Calculated properties

Rh2Sb in Fm-3m was studied in r²SCAN, where its V/N equals 18 Å3/atom. Experiment gives Rh2Sb (Pnma) a volume of 15.89 Å³/atom (diffraction). orthorhombic HfIrZn in Cmcm was studied in r²SCAN, where its V/N equals 17 Å3/atom. Within r²SCAN, orthorhombic Mg3BeGa5 in Pnma is found to have a V/N of 17 Å3/atom. Within r²SCAN, triclinic AlZr3Ti5WO20 in P1 is found to have a V/N of 11 Å3/atom. monoclinic BeGa2Al2O7 in P21 was studied in r²SCAN, where its V/N equals 9 Å3/atom. Within HSE06, rhombohedral NaScSe2 in R-3m is found to have a V/N of 23 Å3/atom. Within r2SCAN+rVV10, rhombohedral NbSbS2 in R-3m is found to have a V/N of 22 Å3/atom. Sr3TiO5 in P4/ncc was studied in r²SCAN, where its V/N equals 16 Å3/atom. Within r²SCAN, trigonal HfGe2O6 in P-31m is found to have a V/N of 10 Å3/atom. Within r²SCAN, rhombohedral Li3Ca3Pr3Mg17Zn3 in R3m is found to have a V/N of 24 Å3/atom. monoclinic Ca2MgTe3 in C2/m was studied in r2SCAN+rVV10, where its V/N equals 30 Å3/atom. rhombohedral KGdN2H2 in R-3m was studied in HSE06, where its V/N equals 13 Å3/atom. Within r²SCAN, monoclinic TlHoW2O8 in C2/c is found to have a V/N of 13 Å3/atom. orthorhombic Mo7Tc2Pb in Cmcm was studied in r2SCAN+rVV10, where its V/N equals 17 Å3/atom. Within r2SCAN+rVV10, rhombohedral SnNb2S4 in R-3m is found to have a V/N of 20 Å3/atom. orthorhombic PtSiS in Pbca was studied in r2SCAN+rVV10, where its V/N equals 16 Å3/atom. Within PBEsol, tetragonal Ra4Nb6O13 in I4/mmm is found to have a V/N of 14 Å3/atom. monoclinic metaarsenic acid (HAsO3) in C2/c was studied in r2SCAN+D4, where its V/N equals 9 Å3/atom. RbIn4As3S2 in P-4m2 was studied in r2SCAN+rVV10, where its V/N equals 28 Å3/atom. Within r²SCAN, Sr2Pd6Si in Fm-3m is found to have a V/N of 19 Å3/atom. Within r²SCAN, tetragonal AcPd2As2 in I4/mmm is found to have a V/N of 21 Å3/atom. hexagonal ErAgSn in P63mc was studied in r²SCAN, where its V/N equals 23 Å3/atom. tetragonal Na4Ag2MnCl8 in I4/mmm was studied in r2SCAN+rVV10, where its V/N equals 22 Å3/atom. tetragonal Os5ZnAl7 in I4mm was studied in r²SCAN, where its V/N equals 14 Å3/atom.